First-principles data

crystal	space group	method	atomic volume [A^3/atom]	observed
MoB	Pnma	GGA-PBEsol	10.2	MoB (I41/amd): volume = 10.23 Å³/atom (diffraction)